First-principles data

Cd6Te5Se (Cm) (+2.25% biaxial strain in the (010) plane) was studied in PBEsol, where its lowest zone-center optical phonon frequency (negative if imaginary) equals 27.07 cm-1.

Within PBEsol, CuSrBaAs₂ (#36) is found to have a lowest zone-center optical phonon frequency (negative if imaginary) of 52.58 cm-1.

Within r²SCAN, GaIn₂YN₄ (#111) is found to have a lowest zone-center optical phonon frequency (negative if imaginary) of 121.7 cm-1, an orientationally averaged electronic relative permittivity εr,∞ of 6.835 and a n_avg (long-wavelength limit, mean over directions) of 2.615.

Within r²SCAN, BiSc₂O₂ (#139) is found to have a lowest zone-center optical phonon frequency (negative if imaginary) of 53.76 cm-1.

Within r²SCAN, MgO (P42/mnm) is found to have a lowest zone-center optical phonon frequency (negative if imaginary) of 108.9 cm-1, an average lattice thermal conductivity at 300 K of 78.59 W m-1 K-1, a phonon thermal conductivity perpendicular to the c-axis at 300 K of 70.69 W m-1 K-1, a c-axis lattice thermal conductivity at 300 K of 94.37 W m-1 K-1 and a directionally averaged lattice thermal conductivity at 300 K without isotope scattering of 85.58 W m-1 K-1. As measured, MgO (Fm-3m) has a thermal conductivity of 36 W/(m K) (filler material) and a thermal conductivity of 38 W/(m K) (polycrystal, 311 K, spectroscopically pure). As measured, MgO (cubic, Fm-3m) has a thermal conductivity of 36 W/(m K).

YGa2AlN4 (Pmm2) was studied in r²SCAN, where its lowest zone-center optical phonon frequency (negative if imaginary) equals 123.1 cm-1, its orientationally averaged electronic relative permittivity εr,∞ equals 5.815 and its n_avg (long-wavelength limit, mean over directions) equals 2.412.

B8 BaO (under uniaxial strain of +2.4% in the [11̄00] direction, other dimensions fixed) was studied in PET-OMat-S (machine-learned potential), where its lowest zone-center optical phonon frequency (negative if imaginary) equals 73.66 cm-1.

PdK₂H₂ (#139) was studied in PBEsol, where its lowest zone-center optical phonon frequency (negative if imaginary) equals 79.10 cm-1.

Within PBEsol, CdCu₂SiTe₃Se (#8) is found to have a lowest zone-center optical phonon frequency (negative if imaginary) of 41.98 cm-1.

Within r²SCAN, ordered Hg₀.₅Cd₀.₅S₀.₇₅Te₀.₂₅ (#160) is found to have a lowest zone-center optical phonon frequency (negative if imaginary) of 13.92 cm-1.

Within MACE-MPA-0 (machine-learned potential), Ga₆NiCa (#123) is found to have a lowest zone-center optical phonon frequency (negative if imaginary) of 49.08 cm-1.

4H-SnS2 (P63mc) was studied in PET-OMat-S+D3(BJ) (machine-learned potential), where its lowest zone-center optical phonon frequency (negative if imaginary) equals 27.38 cm-1.

MnPbF₆ (#148) was studied in PBEsol, where its lowest zone-center optical phonon frequency (negative if imaginary) equals 88.79 cm-1.

Within CHGNet 0.3.0 (machine-learned potential), CuCa₂O₃ (#71) ((100) plane strained biaxially by -2%) is found to have a lowest zone-center optical phonon frequency (negative if imaginary) of 103.8 cm-1.

BeCd3TeS3 (R3m) was studied in PBEsol, where its lowest zone-center optical phonon frequency (negative if imaginary) equals 44.75 cm-1.

NiSrSeO₆ (#149) (at 4 GPa) was studied in r²SCAN, where its lowest zone-center optical phonon frequency (negative if imaginary) equals 137.4 cm-1, its orientationally averaged electronic relative permittivity εr,∞ equals 5.004 and its n_avg (long-wavelength limit, mean over directions) equals 2.237.

Within PBEsol, LuRuIn5 (P4/mmm) is found to have a lowest zone-center optical phonon frequency (negative if imaginary) of 73.72 cm-1, a basal-plane resistivity due to electron-phonon scattering at 300 K of 18.33 μΩ·cm, a phonon resistivity ρph parallel to c at T = 300 K of 21.45 μΩ·cm, an electron-phonon coupling constant λ of 0.314 and an electronic MFP λe (T = 300 K) of 8.987 nm.

SnGeTiO₆ (#149) was studied in HSE06, where its lowest zone-center optical phonon frequency (negative if imaginary) equals 115.3 cm-1.

Within r²SCAN, ZnSiAs₂ (#33) is found to have a lowest zone-center optical phonon frequency (negative if imaginary) of 64.58 cm-1, an orientationally averaged electronic relative permittivity εr,∞ of 10.66 and a n_avg (long-wavelength limit, mean over directions) of 3.266. Experiment gives ZnSiAs2 (I-42d) an electronic permittivity of 10.308 (in the basal plane) and a refractive index of 3.1 (experimental value quoted from a compilation).

Within r²SCAN, B3 BeS ((110) plane strained biaxially by -2%) is found to have a lowest zone-center optical phonon frequency (negative if imaginary) of 566.3 cm-1, an average lattice thermal conductivity at 300 K of 177.5 W m-1 K-1 and a directionally averaged lattice thermal conductivity at 300 K without isotope scattering of 194.7 W m-1 K-1.

Within r²SCAN, AuPd₄ (#71) (biaxially strained by +1.5% in the (010) plane, cell otherwise fixed) is found to have a lowest zone-center optical phonon frequency (negative if imaginary) of 59.01 cm-1.

Within PBEsol, TiV₂SiC₄ (#156) (uniaxial strain ∥ [0001]: +2.25%) is found to have a lowest zone-center optical phonon frequency (negative if imaginary) of 89.37 cm-1.

Within PBEsol, Zn₂Zr₃Y₂ (#160) is found to have a lowest zone-center optical phonon frequency (negative if imaginary) of 72.83 cm-1.

Within PET-MAD-S 1.6 (machine-learned potential), GaPbTlCl₆ (#143) is found to have a lowest zone-center optical phonon frequency (negative if imaginary) of 20.30 cm-1.